Computed values

[PET-MAD-S 1.6 (machine-learned potential)] monoclinic WO3 [P21/c], -1% uniaxial strain along [010]: volume = 13.4 Å³ per atom [experiment: unstrained WO3 (P21/c): volume = 13.24 Å³/atom (diffraction)]
[GGA-PBEsol] YScTa₂O₈ [P2], under biaxial strain of -1.6% in the (001) plane: lattice constant a = 4.882 Å, lattice constant b = 5.561 Å, lattice constant c = 5.235 Å, density = 7.307 g/cm³, mean distance to the nearest neighbour = 1.959 Å, shortest distance from Ta to its first shell of neighbours = 1.880 Å
[GGA-PBE] TiNbGe₄ [Amm2]: density of states within about 0.2 eV of the Fermi level = 0.562 states/eV per atom
[revPBE+D3(BJ)] CsBaSb₄ [Pm], under biaxial strain of +0.5% in the (100) plane: density of states within about 0.2 eV of the Fermi level = 0.289 states/eV per atom, energy relative to the unstrained cell = 0.234 meV/atom, mean in-plane stress, positive in tension = 0.165 GPa
[MACE-MPA-0+D3(BJ) (machine-learned potential)] Ba2YNbO6 [P4/mmm]: elastic constant C44 = 63.75 GPa, Poisson's ratio (Hill average) = 0.261, longitudinal speed of sound in a polycrystal = 6.250 km/s, transverse speed of sound in a polycrystal = 3.554 km/s, elastic Debye temperature = 472.3 K
[rigid-ion Morse (force field)] MgZn₂O₃ [Cmc2₁], ε_biax = +2% in the (010) plane, all other strains zero: energy relative to the unstrained cell = 8.206 meV/atom, mean in-plane stress, positive in tension = 5.346 GPa
[GGA-PBEsol] Sc2ZnSnO6 [P-6m2]: calculated smallest direct gap = 0.548 eV
[PBE+D3(BJ)] Al₂TeSe [R3m]: volume = 27.5 Å³ per atom
[GGA-PBEsol] L10 NiPt [P4/mmm], spins alternating (110) planes: density = 16.54 g/cm³, mean distance to the nearest neighbour = 2.595 Å
[HSE03] ScGa₂AlN₄ [P4̄2m]: calculated band gap = 3.44 eV
[PBE+U] MnNiF₄ [Cmmm] (remark: doubtful): hole mass (harmonic mean over directions) = 3.247 m_e
[PBE+D3(BJ)] TiW2MoS8 [P3m1], -3% uniaxial strain along [11-20]: mean transverse strain = 0.551 %
[GGA-PBEsol] SnPb₃Se₄ [Cmmm]: calculated band gap = 0.00 eV
[RPBE] Co₃PtSi₄ [R3], under +3.6% shear between [0001] and [11̄00]: density of states within about 0.2 eV of the Fermi level = 0.432 states/eV per atom
[GGA-PBEsol] BAlPSb [R3m], under an applied pressure of 4 GPa: lattice constant a = 3.120 Å, lattice constant c = 24.00 Å, density = 4.692 g/cm³, mean distance to the nearest neighbour = 2.143 Å, mean distance from the P site to its 3 nearest neighbours = 1.893 Å
[revPBE] β-FeB [Pnma], -2% biaxial strain in the (001) plane: density of states within about 0.2 eV of the Fermi level = 0.803 states/eV per atom, spin polarisation near the Fermi level = -64.81 %, largest spin moment on one atom = 1.242 μB [experiment: unstrained FeB (Pnma): ordered moment = 1.1 μB (for Fe, 4 K, magnetisation)]
[GFN1-xTB (tight binding)] GeSi₄C₄Sn [R3m], ε_biax = +1.6% in the (0001) plane, all other strains zero: density of states within about 0.2 eV of the Fermi level = 0.087 states/eV per atom
[DFT-LDA] InAlGa₂O₆ [Cm] (remark: doubtful): hole mass (harmonic mean over directions) = 2.296 m_e
[GGA-PBE] NbSi [Cmmm]: volume = 15.8 Å³ per atom
[PET-OMat-S (machine-learned potential)] BaNaAgSnSe₄ [C2]: volume = 30.1 Å³ per atom
[DFT-LDA] ZrSiC₂ [P6₃mc], ε_biax = +1.5% in the (0001) plane, all other strains zero: mean electron mass = 0.50 electron masses
[GGA-PBEsol] CdZnSe₂ [P6₃mc], ε_biax = +3% in the (0001) plane, all other strains zero: lowest optical phonon at the zone centre (negative if imaginary) = 31.10 cm⁻¹
[GFN1-xTB (tight binding)] SnGeSi₆ [Cm], under biaxial strain of -0.8% in the (010) plane: volume = 23.0 Å³ per atom
[GGA-PBE] BaAl2HfO6 [P21/m]: calculated band gap = 2.34 eV